Computed values

[PBE+D3] Al1 In5 P6 [Cm, monoclinic]: computed electronic band gap = 0.99 eV
[GGA-PBE] Ba1 O3 Ti1 [C222₁, orthorhombic], +1% axial strain in the [001] direction: computed electronic band gap = 2.23 eV; vs expt.: Ba1 O3 Ti1 (perovskite): band gap = 3.2 eV (approximate, undoped)
[GGA-PBE] Ge2 Pb1 Si1 [P4̄m2, tetragonal], under +3% shear between [100] and [001]: computed electronic band gap = 0.00 eV
[HSEsol] In1 N4 Sc2 Y1 [I4/mmm, tetragonal], under +6.75% shear between [110] and [001]: computed electronic band gap = 1.53 eV
[GLLB-SC] HfZrSnGeO8 [Pm], -1.5% uniaxial strain along [001]: computed electronic band gap = 4.37 eV
[HSE06] Nd2FeScO6 [P4/mmm], on the lattice of La2FeScO6: computed electronic band gap = 0.00 eV
[GGA-PBE] Ruddlesden–Popper Sr₃Ti₂O₇: computed electronic band gap = 1.88 eV; vs expt.: band gap = 3.44 eV (powder, 295 K, diffuse reflectance)
[GW (G0W0 from PBE)] ordered RuGe₀.₇₅Si₀.₂₅ [R3, rhombohedral], ε_biax = -2.25% in the (0001) plane (remark: doubtful): computed electronic band gap = 0.20 eV
[r²SCAN] Bi2 Ge1 Sb2 Se7 [P3m1, trigonal]: computed electronic band gap = 0.29 eV
[r²SCAN] ordered Cd₀.₅Zn₀.₅Te [P4̄m2, tetragonal], ε_biax = -2.4% in the (110) plane: computed electronic band gap = 1.34 eV
[GGA-PBEsol] HfWO5 [Pm], +1.2% shear strain between [010] and [001]: computed electronic band gap = 1.51 eV
[GW (G0W0 from PBE)] ordered Sc₀.₇₅Al₀.₂₅N [Pm3̄m, cubic]: computed electronic band gap = 1.33 eV
[r²SCAN] InGaAl2P4 [R3m], +1.5% biaxial strain in the (10-10) plane, other dimensions held: computed electronic band gap = 1.48 eV
[LDA] Pd1 Se2 [P3̄m1, trigonal], keeping the PdTe₂ lattice: computed electronic band gap = 0.00 eV; vs expt.: unstrained Pd1 Se2 (Pbca): band gap = 0.4 eV (thermal gap)
[r²SCAN] O2 W1 [R3m, rhombohedral]: computed electronic band gap = 1.18 eV
[PBE0] ordered W₀.₅Mo₀.₅S₂ [P3̄m1, trigonal]: computed electronic band gap = 1.94 eV; vs expt.: W0.5Mo0.5S2 (alloy, P63/mmc): band gap = 1.4 eV (photoluminescence at ambient conditions)
[LDA] Hf1 S8 Ti1 Zr2 [R3m, rhombohedral]: computed electronic band gap = 0.00 eV
[PBE+D3] Be2 O1 Se6 Sn1, ultrathin sheet: computed electronic band gap = 1.42 eV
[PBEsol0] Zr2SnPtS8 [C2/c]: computed electronic band gap = 2.00 eV
[GFN1-xTB (tight binding)] C [Fd-3m], +1% biaxial strain in the (110) plane: computed electronic band gap = 5.74 eV; vs expt.: unstrained C (diamond, Fd-3m): band gap = 5.4 eV (0 K)
[r2SCAN0] rock-salt MgS [Fm3̄m, cubic], under 2.5 GPa: computed electronic band gap = 5.04 eV
[PBE+D3(BJ)] Cd1 O2 Sn1 [P2₁/m, monoclinic], under 12 GPa (remark: doubtful: the gap is so narrow that the bands may be crossed or inverted): computed electronic band gap = 0.12 eV
[HSE03] ordered In₀.₅Ga₀.₅Te, ultrathin sheet: computed electronic band gap = 1.75 eV
[GGA-PBE] Mo1 N1 Ti1 [R3m, rhombohedral]: computed electronic band gap = 0.00 eV
[GW (G0W0 from PBE)] Ga1 N4 Sc2 Y1 [Pmmm, orthorhombic]: computed electronic band gap = 1.30 eV
[HSE06@PBE] Ga1 In1 O3 [R3̄, rhombohedral]: computed electronic band gap = 3.35 eV; vs expt.: Ga1 In1 O3 (β-Ga2O3 type, C2/m): band gap = 3.3 eV (approximate)
[LDA] Al1 N2 Nb1 [P3̄m1, trigonal], ε_biax = +2.4% in the (0001) plane: computed electronic band gap = 0.00 eV
[HSE06@PBE] Cd1 Mg1 O4 Zn2 [Amm2, orthorhombic], +0.75% axial strain in the [010] direction: computed electronic band gap = 2.23 eV
[HSE06] α-CsSnBr₃: computed electronic band gap = 1.10 eV
[RPBE] beta-Mg₂P₂O₇ [C2/m, monoclinic]: computed electronic band gap = 5.87 eV
[GGA-PBE] As3 Ga6 P1 Sb2 [P3m1, trigonal], keeping the In₆PAs₃Sb₂ lattice: computed electronic band gap = 0.00 eV
[LDA] I2 Mn2 O1 Se1 [Pmm2, orthorhombic]: computed electronic band gap = 0.00 eV